DFT results

- AlZrCN in P4/mmm, +1.5% biaxial strain in the (001) plane: DFT-LDA DOS near EF (about ±0.2 eV) 0.255 states/eV per atom
- LaAsO4 in No. 141, at a pressure of 8 GPa: PET-OMat-S+D3(BJ) (machine-learned potential) (remark: without LO-TO splitting) highest phonon wavenumber at q = 0 (without LO–TO splitting) 877 cm^-1
- Co5Ni in P2/m, +1.5% biaxial strain in the (001) plane: CHGNet 0.3.0 (machine-learned potential) ΔE vs. the undeformed cell 3.986 meV/atom, average of the two in-plane principal stresses (tension taken as positive) 4.051 GPa
- Li2NdIn in Fm-3m: SCAN (remark: not the ground state) theoretical energy gap 0.0 eV
- Li8SiO6 in No. 185, sheared by +3% between the [11-20] and [1-100] axes: PET-OMAD-S+D3(BJ) (machine-learned potential) ΔE vs. the undeformed cell 1.376 meV/atom, tangential stress 1.716 GPa
- Mo2WNbS8 in No. 187: r2SCAN+rVV10+SOC DOS near EF (about ±0.4 eV) 0.182 states/eV per atom
- SnSi3O8 in Immm, -1.5% biaxial strain in the (010) plane: HSE06 hybrid DFT theoretical energy gap 5.9 eV
- rhombohedral Sb, biaxially strained by +1.2% in the (0001) plane: GGA-PBEsol average volume per atom 30 Å^3/atom [experimental value: unstrained Sb (R-3m): volume = 30.20 Å³/atom (diffraction)]
- Bi8AuPd in No. 21, -3% biaxial (100) strain at constant perpendicular cell length: PET-OMat-S (machine-learned potential) ΔE vs. the undeformed cell 21.57 meV/atom, average of the two in-plane principal stresses (tension taken as positive) -4.319 GPa
- SnHfTe4 in No. 82: GGA-PBE ΔHf -0.3 eV per atom
- CuAgLiTe2 in No. 12: GGA-PBE DOS near EF (about ±0.2 eV) 0.374 states/eV per atom
- W2AlC in P63/mmc, on the lattice of V2AlC: WC DOS near EF (about ±0.2 eV) 0.496 states/eV per atom
- ordered AlAs0.75Sb0.25 in No. 38: GGA-PBEsol hole conductivity effective mass (directional harmonic mean) 0.202 m_e
- tetragonal BiOI in P4/nmm: RPBE theoretical smallest valence-to-conduction band gap at the same k-point 1.980 eV [experimental value: smallest direct gap = 1.94 eV (298 K, optical absorption)]
- CsO in No. 189: r2SCAN+rVV10 theoretical smallest valence-to-conduction band gap at the same k-point 2.412 eV
- WMoSe4, sheet: HSE06@PBE ionisation energy 5.3 eV
- ordered W0.5Mo0.5S2 in No. 187, biaxially strained by -1% in the (0001) plane: PBE+D3(BJ) average volume per atom 17 Å^3/atom
- Ni3Pt4Fe in No. 99: GGA-PBEsol a-axis lattice constant 3.764 Å, unit-cell edge length c 7.343 Å, mass density 16.15 g/cc, avg. NN distance rNN 2.569 Å
- Ga5AlP4As2 in P3m1: GGA-PBE ΔHf -0.3 eV per atom
- Co2Al5 in P63/mmc: SevenNet-l3i5 (machine-learned potential) ΔHf -0.5 eV per atom [experimental value: formation enthalpy = -70 kcal/mol (hexagonal)]
- Co2MoTi3 in No. 42: GGA-PBE a-axis lattice constant 4.952 Å, cell parameter along the b axis 8.595 Å, unit-cell edge length c 8.106 Å, mass density 6.882 g/cc, avg. NN distance rNN 2.515 Å, shortest Mo nearest-neighbour distance 2.579 Å
- ZrO2 in P42/nmc: GW (G₀W₀@PBE) theoretical energy gap 5.5 eV [experimental value: band gap = 5.8 eV (tetragonal)]
- PbHgLa2Si2 in No. 44: optB88-vdW DOS near EF (about ±0.2 eV) 0.386 states/eV per atom
- V2CO in P-6m2: GGA-PBEsol ΔHf -1.3 eV per atom